DFT results

Formula & Space group & Case & Functional & Calculated band gap [eV] & expt. \\
\hline
magnesium silicon diphosphide(010) surface & Pna2$_{1}$, #33 & 8.1 Å slab & HSE06@PBE & 2.32 & bulk MgSiP2 (chalcopyrite, I-42d): band gap 2.03 eV (298 K, pseudodirect, E perpendicular to c, photoconductivity) \\
Ag3 Ta1 & I4/mmm, #139 & - & LDA & 0.00 & - \\
Li1 N3 Si2(110) surface & Cmc2$_{1}$, #36 & 13.7 Å slab & HSE06@PBE & 5.09 & bulk Li1 N3 Si2 (Cmc21): band gap 6.4 eV (powder) \\
indium monobismuthide(001) surface & P4/nmm, #129 & 19.6 Å slab & revPBE & 0.00 & - \\